Simulation summary

Compound  Symmetry  Case  Method  Remark  Result  expt.
Ca4S3Se  P4/mmm  at 1.5 GPa  GGA-PBEsol  -  volume per atom 22.5 Å³ per atom  -
wurtzite boron nitride  -  under +2.25% shear between [1-100] and [11-20]  DFT-LDA  -  theoretical band gap E_g 4.94 eV  unstrained BN (phase not stated): band gap 5.9 eV (298 K)
GeHfO3  R3m, no. 160  -  GGA-PBEsol  -  effective mass of electrons 0.63 m₀  -
Sc2SnSe2S2  Cm, no. 8  -  r2SCAN+SOC  -  directional harmonic mean hole mass ⟨1/m_h*⟩⁻¹ 0.517 m₀; alloy formation enthalpy from the C2/m parent compounds Sc2SnSe4 and Sc2SnS4 0.280 meV/atom  -
CuPS3  P42/mnm  +2.4% uniaxial strain along [001]  r2SCAN+D4  -  volume per atom 20.4 Å³ per atom  -
NbNO  I41md, no. 109  -  r2SCAN+rVV10  -  formation enthalpy -1.94 eV per atom  -
Ir2As2TeSe  P21  -  rev-vdW-DF2  doubtful  effective mass of electrons 0.34 m₀  -
Al5AsSb4  R3m, no. 160  -  GGA-PBEsol  -  directional harmonic mean hole mass ⟨1/m_h*⟩⁻¹ 0.185 m₀  -
Sc3GeTe2  Immm, no. 71  -  SCAN  doubtful: it includes the strain energy of another functional's geometry  formation enthalpy -1.19 eV per atom  -
InGeSbTe3  P3m1  on the lattice of InGeGaTe3  r²SCAN  -  basal-plane resistivity due to electron-phonon scattering at room temperature 45.28 μΩ·cm; ρ_ph(300 K) along c 56.94 μΩ·cm; e-ph coupling constant 0.210; conduction-electron mean free path at room temperature 17.05 nm  -
MgS  Pmmn  -  PET-OMat-S (machine-learned potential)  -  volume per atom 24.9 Å³ per atom  MgS (Fm-3m): volume 17.61 Å³/atom (diffraction)
α-AuO2F6  -  -  SCAN+rVV10  -  maximum site-projected spin moment 0.449 Bohr magnetons  -
Cu2Ga2O5  R3m, no. 160  -  SevenNet-l3i5 (machine-learned potential)  -  volume per atom 11.3 Å³ per atom  -
RbNa2AgO2  Pnnm, no. 58  fixed RbNa2AuO2 cell  HSE  -  lowest Γ-point phonon frequency excluding acoustic modes (imaginary reported as negative) 42.21 cm^-1  -
NbNi4Ga  C2/m, no. 12  biaxial ε_∥ = -2%, (010) plane  r²SCAN  -  electronic DOS in a window of about ±0.2 eV centered on the Fermi energy 0.562 states/eV per atom; energy relative to the unstrained structure 5.549 meV/atom; mean in-plane stress σ_∥ (positive = tensile) -3.915 GPa  -
GaAl3P3Sb  Cm  at 2 GPa  PET-OMat-S (machine-learned potential)  -  volume per atom 22.4 Å³ per atom  -
CuInTe2  Pmn21  -  PBE0-1/3  -  theoretical smallest direct gap 1.430 eV  CuInTe2 (I-42d): band gap 0.98 eV
V3WSi2C2  P3m1, no. 156  -  MS-PBEl  -  volume per atom 11.7 Å³ per atom  -
Br3F  Cmc21  at 2 GPa  rVV10  without LO-TO splitting  highest Γ-point phonon frequency 344 cm^-1  -
YMo2B6  P6/mmm, no. 191  -  optB86b-vdW  -  theoretical band gap E_g 0.00 eV  -
ScInAl2N4  P-4m2, no. 115  -  DFT-LDA  -  volume per atom 12.2 Å³ per atom  -
Mn5Ir  C2/m  -  GGA-PBEsol  not the ground state  electronic DOS in a window of about ±0.2 eV centered on the Fermi energy 1.336 states/eV per atom; spin polarization near E_F 8.06 %; polycrystalline shear modulus in the Voigt-Reuss-Hill approximation 157.6 GPa; isotropic Young's modulus in the Voigt–Reuss–Hill (VRH) scheme 395.2 GPa; maximum site-projected spin moment 0.993 Bohr magnetons; ν_VRH 0.254  -
ScNiCuZn  F-43m  -  PET-OMat-S (machine-learned potential)  without LO-TO splitting  highest Γ-point phonon frequency 256 cm^-1  -
BaSrRhGe  R3m, no. 160  -  GGA-PBEsol  -  room-temperature resistivity 97.3 μΩ·cm  -
Mg2CdZnSe4  I-42m, no. 121  -  GGA-PBEsol  -  B_0 52 GPa  -
Rh5Pb  R32, no. 155  -  MACE-MPA-0 (machine-learned potential)  -  lowest Γ-point phonon frequency excluding acoustic modes (imaginary reported as negative) 71.01 cm^-1  -
C2Ge7Si3  P3m1, no. 156  -  r²SCAN  -  theoretical band gap E_g 0.00 eV  -
Ba2PdCuAl6  R-3m, no. 166  -  GGA-PBEsol  -  electronic DOS in a window of about ±0.2 eV centered on the Fermi energy 0.309 states/eV per atom; polycrystalline shear modulus in the Voigt-Reuss-Hill approximation 39.44 GPa; isotropic Young's modulus in the Voigt–Reuss–Hill (VRH) scheme 98.24 GPa; C11 130.3 GPa; C12 40.54 GPa; C13 31.62 GPa  -
silver indium selenide (AgInSe2)  Pmn21, no. 31  -  GGA-PBEsol  -  electronic DOS in a window of about ±0.4 eV centered on the Fermi energy 0.101 states/eV per atom; polycrystalline shear modulus in the Voigt-Reuss-Hill approximation 12.53 GPa; isotropic Young's modulus in the Voigt–Reuss–Hill (VRH) scheme 34.72 GPa; maximum phonon frequency at Γ (simulation cell) 231.2 cm^-1; ν_VRH 0.386; longitudinal sound velocity v_l (polycrystalline) 3.423 km/s  AgInSe2 (I-42d): longitudinal speed of sound 3.3 km/s (by ultrasonic resonance interference, on a polycrystal)
beryllium oxide (BeO)  P42/mnm, no. 136  +2% uniaxial deformation along [110], cell otherwise fixed  r²SCAN  without LO-TO splitting  highest Γ-point phonon frequency 985 cm^-1  unstrained BeO (bromellite, P63mc): highest zone-centre phonon 1097 cm⁻¹ (Raman)
HfAuAg  I4mm  -  r²SCAN  -  electronic DOS in a window of about ±0.2 eV centered on the Fermi energy 0.504 states/eV per atom; Fermi velocity averaged over the Fermi surface 2.413 10⁵ m/s; Drude plasma energy ħω_p averaged over directions 2.417 eV; intraband plasma frequency ω_p (E ∥ ab) 2.459 eV; ω_p ∥ c 2.331 eV; direction-averaged ρλ 28.71 10⁻¹⁶ Ω m²  -
YTiSe  P4/nmm, no. 129  -  r²SCAN  -  volume per atom 22.7 Å³ per atom  -